Simulation summary

Within PET-OMat-S (machine-learned potential), Cd3 Pb1 Se4 (space group Pm-3m, no. 221) is found to have a minimum optical phonon frequency ω_min at the Γ point (imaginary modes negative) of 32.38 cm^-1. Within PBE0@PBE, As1 F6 Li1 (space group R-3, no. 148) (under biaxial strain of +0.8% in the (0001) plane) is found to have a calculated energy band gap of 9.02 eV. W2Mo2Se7Te (space group Cm) (-0.75% biaxial strain in the (100) plane) was studied in GFN1-xTB (tight binding) (remark: doubtful: it relaxed to a cell whose proportions differ from the given one's by over 8%), where its mean atomic volume equals 19.1 Å³/atom. Within GW (G₀W₀@PBE), ordered Ga0.25Al0.75N (space group P3m1, no. 156) is found to have a calculated energy band gap of 4.84 eV. Experiment gives Ga0.25Al0.75N (alloy, P63mc) a band gap of 5.2 eV (film, doped, 295 K, photoluminescence). Within MACE-MPA-0 (machine-learned potential), Ge1 Mn1 Na2 S4 (space group I-42m, no. 121) is found to have a mean atomic volume of 21.3 Å³/atom. Within rev-vdW-DF2, VReSe4 (space group P-6m2) (at 1.5 GPa) is found to have a unit cell dimension a of 3.298 angstrom, a cell length c of 12.15 angstrom, a crystal density of 8.020 g/cm³, an average distance from each atom to its closest neighbor of 2.499 angstrom, a minimum first-shell distance around V of 2.472 angstrom and a maximum distance from V to its first-shell neighbors of 2.472 angstrom. Within LDA, In1 Sb1 (space group R-3m, no. 166) (pressure: 2 GPa) is found to have an electronic density of states near the Fermi level (within about 0.2 eV) of 0.571 states/eV per atom and a ⟨v_F⟩ of 11.73 10⁵ m/s. Within PBE, ordered Sc0.5In0.5N (space group Pmmn, no. 59) is found to have a unit cell dimension a of 3.274 angstrom, a unit cell dimension b of 4.616 angstrom, a cell length c of 6.475 angstrom, a crystal density of 6.373 g/cm³ and an average distance from each atom to its closest neighbor of 2.260 angstrom. Within PET-OMAD-S (machine-learned potential), Zn3O2S (space group Imm2) (at 6 GPa) is found to have a mean atomic volume of 13.2 Å³/atom. Within WC, zinc-blende CuF is found to have an electronic density of states near the Fermi level (within about 0.2 eV) of 1.341 states/eV per atom and a ⟨v_F⟩ of 0.912 10⁵ m/s. ZrGeO4 (space group I-4m2) was studied in MACE-MPA-0+D3(BJ) (machine-learned potential), where its bulk modulus B_0 equals 171 GPa. Measurements on ZrGeO4 (I41/a) find a bulk modulus of 238 GPa (high-pressure angle-dispersive powder X-ray diffraction). Bi1 Cl1 Cu1 P1 (space group Pmn21, no. 31) was studied in PW91, where its elastic Debye temperature θ_D equals 156.3 K. GeSiO4 (space group Cmmm) (+2% uniaxial strain along [010]) was studied in rigid-ion Morse (force field) (remark: without LO-TO splitting), where its highest-frequency Γ mode without LO–TO splitting equals 986 cm^-1. Ge1 N2 Zn1 (space group R3m, no. 160) was studied in PET-OMAD-S+D3(BJ) (machine-learned potential), where its minimum optical phonon frequency ω_min at the Γ point (imaginary modes negative) equals 118.2 cm^-1. H2 I1 Na1 O2 (space group Cmcm, no. 63) (with the lattice vectors of NaIO2F2) was studied in PBEsol, where its CBM effective mass equals 0.71 m₀. Bi1 Mn1 (space group P63/mmc, no. 194) (pressure: 1.5 GPa) was studied in PBEsol, where its mean atomic volume equals 21.2 Å³/atom. In experiments on Bi1 Mn1 (P63/mmc) at ambient pressure, the volume is 24.50 Å³/atom (diffraction). barium monoferrite (BaFe2S4) (+2% uniaxial strain parallel to [100]) was studied in r2SCAN, where its mean atomic volume equals 23.0 Å³/atom. Ag1 S1 Te1 Y1 (space group Pmm2, no. 25) (under biaxial strain of +2% in the (001) plane, other dimensions fixed) was studied in GLLB-SC, where its calculated energy band gap equals 1.05 eV. Al1 Ga1 O3 (space group R32, no. 155) (under biaxial strain of -3.6% in the (11-20) plane, other dimensions fixed) was studied in PBEsol, where its average distance from each atom to its closest neighbor equals 1.837 angstrom, its minimum first-shell distance around Ga equals 1.850 angstrom and its maximum distance from Ga to its first-shell neighbors equals 2.049 angstrom. Within PET-OMAD-S (machine-learned potential), ordered Sc0.8Al0.2N (space group R-3m, no. 166) is found to have a bulk modulus B_0 of 208 GPa. Within PBEsol, Al1 Cu1 Ru1 (space group Fmmm, no. 69) (+0.8% uniaxial strain parallel to [001]) is found to have a calculated energy band gap of 0.00 eV. Within PBEsol, C40 CrSi2 (+1.2% uniaxial strain parallel to [0001]) (remark: without LO-TO splitting) is found to have a highest-frequency Γ mode without LO–TO splitting of 475 cm^-1. Experimentally, CrSi2 (P6222) has a highest zone-centre phonon of 456 cm⁻¹ (the highest Raman-active mode, at 295 K, by Raman spectroscopy, on a single crystal). Within TPSS, Mg2 N2 Sr1 (space group P4mm, no. 99) (-0.5% uniaxial strain parallel to [100]) is found to have a calculated energy band gap of 1.31 eV. Within PBEsol, wurtzite MgO (space group P63mc, no. 186) (under biaxial strain of +3% in the (11-20) plane) is found to have a mean atomic volume of 12.2 Å³/atom. Measurements on unstrained MgO (Fm-3m) find a volume of 9.33 Å³/atom (diffraction). Er (space group Fm-3m, no. 225) (+0.8% uniaxial strain parallel to [001]) was studied in PBEsol, where its electronic density of states near the Fermi level (within about 0.2 eV) equals 8.773 states/eV per atom, its spin polarization P close to the Fermi level equals -87.05 %, its max. atomic spin moment m_s equals 2.337 μB, its energy relative to the unstrained structure equals 0.125 meV atom⁻¹ and its σ (uniaxial, tension positive) equals 0.117 GPa. As measured, unstrained Er (hcp, P63/mmc) has an ordered moment of 9 μB (for Er, neutron diffraction). Within WC, hcp Cd (pressure: 4 GPa) is found to have an electronic density of states near the Fermi level (within about 0.2 eV) of 0.196 states/eV per atom, a ⟨v_F⟩ of 14.71 10⁵ m/s, a free-carrier plasma energy averaged over all directions of 8.223 eV, an in-plane Drude plasma frequency of 7.724 eV, a Drude ħω_p (c-axis component) of 9.140 eV and a mean ρ_0 × λ over crystal directions of 11.64 10⁻¹⁶ Ω m². Within PBE, a two-dimensional crystal of ordered HgCl0.5Br1.5 is found to have an ionisation energy of 7.29 eV. Within PBE, C1 Pr3 Zn1 (space group Pm-3m, no. 221) is found to have an electronic density of states near the Fermi level (within about 0.2 eV) of 4.118 states/eV per atom, a spin polarization P close to the Fermi level of 75.01 % and a max. atomic spin moment m_s of 1.941 μB. Hf1 Mo1 S4 (space group P-6m2, no. 187) was studied in r2SCAN+rVV10, where its mean atomic volume equals 20.0 Å³/atom. Within PBE, Al2 O6 Sc1 Y1 (space group I-42m, no. 121) (remark: doubtful: it includes the strain energy of another functional's geometry) is found to have an enthalpy of formation of -3.15 eV atom⁻¹. Ga5AsSb4 (space group I-4m2) (+2% biaxial strain in the (110) plane) was studied in PBE, where its mean atomic volume equals 29.4 Å³/atom. ordered Sn0.5Si0.5O2 (space group I-4, no. 82) (with the lattice vectors of GeSiO4) was studied in r2SCAN, where its CBM effective mass equals 0.55 m₀.